Simulation summary

Crystal	Symmetry	System	expt.	Theory	Remark	Result
Cd3Se2Te	C222	-	-	GGA-PBEsol	without LO-TO splitting	highest zone-center phonon 181 cm-1
YKSe2	P-3m1	-	-	RPA@r²SCAN	-	formation energy -2.00 eV/atom
Pd4Ta	I4/m	-	-	r²SCAN	-	density 13.26 g/cm³; mean distance to the nearest neighbour 2.748 Å; lattice constant a 6.289 Å; lattice constant c 3.842 Å; mean distance from the Ta site to its 12 nearest neighbours 2.773 Å
Mg2Hg2STe2Se	Amm2	-	-	HSE06	-	volume 30.0 Å³/atom
Cd2OS	P3m1	P = 1 GPa	-	r²SCAN	-	volume 20.2 Å³/atom
Al5Ru3	I4mm	-	-	HISS	-	calculated band gap 0.00 eV
NiPt2Ti	P4/mmm	in the ZrPt2Ni lattice	-	r²SCAN	-	density of states within about 0.2 eV of the Fermi level 0.391 states/eV per atom; mean Fermi velocity 2.386 10⁵ m/s; largest spin moment on one atom 0.000 μB
Sn2Zn4CdMg5	I4/mmm	-	-	LDA	-	density of states within about 0.4 eV of the Fermi level 0.337 states/eV per atom
Ga3YN4	Pmm2	-	-	r²SCAN	-	formation energy -0.79 eV/atom
AuRbS2O8	P-1	-	volume 14.54 Å³/atom (diffraction)	r²SCAN	-	volume 14.8 Å³/atom
TiHfN2	I41/amd	in the HfZrN2 lattice	-	r²SCAN	-	mean distance to the nearest neighbour 2.270 Å; mean distance from the Ti site to its 6 nearest neighbours 2.283 Å
Cu2Pt	Fm-3m	-	-	RPA@PBEsol	doubtful: it includes the strain energy of another functional's geometry	formation energy 0.36 eV/atom